C3H10CdCl2O2S (Pna21): theory against experiment

Volume: calculated: r2SCAN+rVV10 11.55 Å³/atom | lab: 11.84 Å³/atom (150 K, diffraction)